Simulation summary

AlTaTi2C2 (space group P63mc, #186) was studied in r2SCAN+SOC, where its volume equals 12.8 Å³ per atom.
Within DFT (LDA), Sn2SSe (space group R-3m) is found to have a volume of 24.4 Å³ per atom.
NbTaAsP (space group Imm2, #44) was studied in DFT-PBEsol, where its volume equals 16.3 Å³ per atom.
Within HISS, ZnCuPt2 (space group P4/mmm, #123) is found to have a volume of 13.8 Å³ per atom.
NiPdGe (space group P4/nmm, #129) ((110) plane strained biaxially by +1.5%) was studied in HSE12s, where its volume equals 13.5 Å³ per atom.
cobalt digermanide (space group Pnnm, #58) was studied in DFT-PBEsol, where its volume equals 14.8 Å³ per atom.
Au2GaSb (space group R3m) was studied in r2SCAN-L, where its volume equals 21.9 Å³ per atom.
Within r2SCAN+rVV10, CdI2-type tin diselenide ((0001) plane strained biaxially by -1.5%) is found to have a volume of 25.9 Å³ per atom. In experiments on unstrained SnSe2 (P-3m1), the volume is 25.74 Å³/atom (diffraction).
CsFr2HF2 (space group C2/m, #12) was studied in DFT-PBEsol, where its volume equals 28.9 Å³ per atom.
Within HISS, Ag3Co2 (space group R-3m, #166) (remark: doubtful: it relaxed to a cell whose proportions differ from the given one's by over 8%) is found to have a volume of 16.2 Å³ per atom.
ilmenite-type NaNbO3 (space group R-3) was studied in vdW-DF2, where its volume equals 13.5 Å³ per atom. Experimentally, it has a volume of 12.83 Å³/atom (diffraction).
Al3RuFe2 (space group P4/mmm, #123) was studied in DFT-PBEsol, where its volume equals 12.1 Å³ per atom.
Within OFR2, Cu4Si (space group I4/m, #87) (uniaxially strained by +1.5% along [001]) is found to have a volume of 11.5 Å³ per atom.
Within OFR2, PdTiS2 (space group P-6m2, #187) is found to have a volume of 17.5 Å³ per atom.
Within r2SCAN+D3(BJ), SnP (space group R3m) is found to have a volume of 26.5 Å³ per atom.
Zr3Ge3Ta2C2 (space group Fmmm, #69) was studied in OFR2, where its volume equals 16.5 Å³ per atom.
AlCo2Fe2 (space group R-3m, #166) was studied in r2SCAN+rVV10, where its volume equals 11.5 Å³ per atom.
Within DFT-PBEsol, sodium yttrium oxide (space group R3m, #160) is found to have a volume of 14.1 Å³ per atom. Experimentally, NaYO2 (C2/c) has a volume of 13.62 Å³/atom (diffraction).
Sc4PdHg (space group P4/mmm) was studied in SevenNet-l3i5 (machine-learned potential), where its volume equals 21.3 Å³ per atom.
Tl2Cu6SeS3 (space group Cm) was studied in hybrid DFT (HSE06), where its volume equals 19.1 Å³ per atom.
Co4NbSc (space group F-43m, #216) was studied in rMS-RPBEl, where its volume equals 12.7 Å³ per atom.
Within DFT (LDA), OsP4 (space group C2221) is found to have a volume of 15.3 Å³ per atom.
Ni2PdPtSi2 (space group P4mm, #99) (uniaxially strained by -1.6% along [001]) was studied in DFT (r2SCAN), where its volume equals 12.5 Å³ per atom.
Within DFT (LDA), Hf2Sn (space group Cmmm) (-1% biaxial strain in the (100) plane) is found to have a volume of 20.2 Å³ per atom.
Within DFT (r2SCAN), MgK2H3F (space group Immm, #71) (under an applied pressure of 6 GPa) is found to have a volume of 13.4 Å³ per atom.
Within DFT-PBEsol, Hf2RuZn (space group P4/mmm) is found to have a volume of 17.0 Å³ per atom.
Within hybrid DFT (HSE06), Cu3AsS4 (space group I-42m) is found to have a volume of 18.5 Å³ per atom. Measurements on Cu3AsS4 (Pmn21) find a volume of 18.27 Å³/atom (diffraction).
TlRb3Cl4 (space group I4/mmm, #139) ((100) plane strained biaxially by -3%) was studied in PET-OMat-S (machine-learned potential), where its volume equals 35.0 Å³ per atom.
Within r2SCAN-L, Al2Ga3AsSb4 (space group Imm2, #44) (uniaxially strained by +1.5% along [010]) is found to have a volume of 28.1 Å³ per atom.
Zn2Cu4Y (space group I4/mmm, #139) was studied in PET-OMat-S (machine-learned potential), where its volume equals 14.8 Å³ per atom.
Within B3PW91, Al2Cu2SeS3 (space group C2, #5) (uniaxially strained by +2% along [010]) is found to have a volume of 19.6 Å³ per atom.
Within WC, hcp tin is found to have a volume of 26.4 Å³ per atom. As measured, Sn (I41/amd) has a volume of 27.06 Å³/atom (298 K, diffraction).